Calculated properties

[PBE+D3] trimagnesium diphosphide(11-20) surface (P-3m1, no. 164), 12.4 Å slab: electron affinity (EA) = 3.32 eV
[rSCAN] TiTa₂NbC₄ (P2/m, no. 10), neutral vacant Ti site (Va_Ti), 32-atom host supercell, chemical potentials taken from the elemental phases (remark: doubtful: it includes the strain energy of another functional's geometry): E_f = 5.60 eV
[MACE-MPA-0 (machine-learned potential)] rhombohedral cadmium metastannate, neutral vacant O site (Va_O), 30-atom host supercell, chemical potentials taken from the elemental phases: E_f = 3.68 eV
[WC] NiRu (R-3m): calculated band-gap energy = 0.00 eV
[SCAN] Li (Fm-3m), (001) surface, 19.4 Å film: density of states within about 0.2 eV of the Fermi energy = 0.458 states/eV per atom
[DFT-HSE06] γ-indium(II) selenide, two-dimensional (2D) nanosheet, 1-layer-thick film: electron affinity (EA) = 4.06 eV [experiment: InSe (layered, R3m): electron affinity = 4.45 eV (few layers)]
[DFT-PBEsol] ordered Cs₂Hf₀.₅Zr₀.₅I₆ (R-3m, no. 166), neutral vacant I site (Va_I) (next to 1 Zr), simulation box of 36 atoms (remark: doubtful): total spin moment per cell = 1 μ_B
[DFT (LDA)] rock-salt KCl (Fm-3m), (110) surface, 13.3 Å film: surface energy = 0.39 J m-2 [experiment: KCl (Fm-3m): mean surface energy = 0.11 J/m² (298 K)]
[vdW-DF] ordered Ga₀.₅Al₀.₅P, thin (11-20)-oriented layer, parent-cubic {110} orientation, thickness of about 8 Å, with replacement of the outermost phosphorus by arsenic: calculated direct gap E_g,dir = 1.737 eV
[DFT (LDA)] ordered Mg₅Al₁.₅In₀.₅ (Cm, no. 8): density of states within about 0.4 eV of the Fermi energy = 0.353 states/eV per atom
[AM05] Ga₃NPAs (P3m1, no. 156), Si atom occupying a P lattice site (Si_P), 1/4 substitution (remark: doubtful: it includes the strain energy of another functional's geometry): ΔE_sub = 1.63 eV
[DFT (LDA)] Y₄AsPSe₃ (P-6m2, no. 187): formation enthalpy = -1.43 eV/atom
[DFT-PBE] CsKTeCl6 (F-43m): density = 2.840 g/cm^3, average nearest-neighbour interatomic distance = 2.839 Å, unit-cell edge length a = 10.62 Å, average distance from Cs to its 12 nearest neighbors = 3.756 Å, average distance from K to its 12 nearest neighbors = 3.756 Å
[PBE+D3(BJ)] tungsten sulfide selenide (P-3m1, no. 164): atomic volume = 18.6 Å3/atom
[DFT-PBE] Si₇C (P-43m, no. 215), neutral H interstitial (Hᵢ), Si-rich limit, 32-atom supercell: E_f = 0.21 eV
[DFT-r2SCAN] NbW₂MoS₈ (P-6m2, no. 187), P atom occupying a S lattice site (P_S) (site 1 of 4), 1/24 substitution (remark: doubtful): density of states within about 0.4 eV of the Fermi energy = 0.253 states/eV per atom
[r2SCAN+D4] antimony(III) selenide (Pnma, no. 62), two-dimensional (2D) nanosheet, layer count 3: electron affinity (EA) = 4.19 eV [experiment: Sb2Se3 (Pnma): electron affinity = 4.15 eV]
[DFT-PBEsol] LiAuCuIn (F-43m, no. 216), neutral Cu-on-Li antisite defect (Cu_Li), 32-atom host supercell, chemical potentials taken from the elemental phases (remark: doubtful): E_f = 0.91 eV
[revPBE] LiAg (I4₁/amd, no. 141): density of states within about 0.2 eV of the Fermi energy = 0.330 states/eV per atom, mean Fermi speed = 8.644 10⁵ m/s
[DFT-PBEsol] HfWO₄ (Pc, no. 7): atomic volume = 10.8 Å3/atom
[WC] Ga4AlP4As (R3m), (11-20) surface, 7.8 Å film (remark: doubtful: it includes the strain energy of another functional's geometry): surface energy = 0.85 J m-2
[HSE06@PBE] ordered Sr₀.₅Ca₀.₅Te(110) surface (P4/mmm, no. 123), 19.4 Å slab: ionization energy = 4.99 eV
[DFT-PBEsol] silicon dioxide (I-4, no. 82), Ge atom occupying a Si lattice site (Ge_Si), 1/12 substitution (remark: doubtful: it includes the strain energy of another functional's geometry): ΔE_sub = 3.57 eV
[DFT-PBE] ferroelectric LiNbO3 (R3c), (11-20) surface, 5.1 Å film: calculated direct gap E_g,dir = 3.505 eV [experiment: bulk LiNbO3 (R3c): smallest direct gap = 3.8 eV (single crystal, optical absorption)]